First-principles data

crystal, symmetry, case, functional, computed VBM–CBM gap [eV], observed
H4MnO2Br2, "C2/m, #12", -, HSE06, 4.45, -
GaAl2P3, "I-4m2, #119", "(100) slab, slab thickness = 7.7 Å", HSE06@PBE, 2.08, -
In, "Im-3m, #229", "(001) slab, slab thickness = 13.3 Å", r²SCAN, 0.00, "bulk In (I4/mmm): band gap = 0 eV (a metal, no gap)"
α-MoO3, -, "isolated sheet, N = 2 layers", PBE0@PBE, 4.17, bulk MoO3 (Pnma): band gap = 2.9 eV (crystalline)
Li2GaInO4, C2221, -, PBE+D3(BJ), 2.31, -
Ge5Si2C, "P3m1, #156", "(11-20) slab, slab thickness = 3.8 Å", LDA, 0.62, -
ordered SnS1.25Se0.75, "P3m1, #156", "isolated sheet, N = 2 layers", HSE06@PBE, 1.56, "bulk SnS1.25Se0.75 (alloy, P-3m1): optical gap = 1.71 eV (300 K, piezoreflectance)"
ordered Sn0.5Ge0.5Te, "P4/mmm, #123", "(110) slab, slab thickness = 12.2 Å", HSE06, 0.69, -
BaSi, "Cmcm, #63", "(001) slab, slab thickness = 6.1 Å", GGA-PBEsol, 0.00, -
Lu2Al2GeSi, "Imm2, #44", "(100) slab, slab thickness = 5.9 Å", RPBE+D3, 0.00, -
GeSi5, "P3m1, #156", "(11-20) slab, slab thickness 3.9 Å, H-passivated", HSEsol, 2.79, -
PdAg2, -, "(001) surface slab, thickness ≈ 9 Å, indexed as {110} in the underlying cubic cell", GGA-PBE, 0.00, -
AlB2P2As, Imm2, -, HSE03, 0.75, -
InSbSe3, R3m, "sheet, 1 layer", HSE06, 1.23, "bulk InSbSe3 (α, orthorhombic): band gap = 1.1 eV"
rock-salt KCl, Fm-3m, "(110) surface, 6.8 Å film", r²SCAN, 4.91, "bulk KCl (rock-salt, Fm-3m): band gap = 8.5 eV (approximate)"
SnSSe, "P2/m, #10", "isolated sheet, N = 3 layers", PBEsol+D3, 0.75, "SnSSe (alloy, P-3m1): band gap = 1.59 eV (nanostructure, diffuse reflectance)"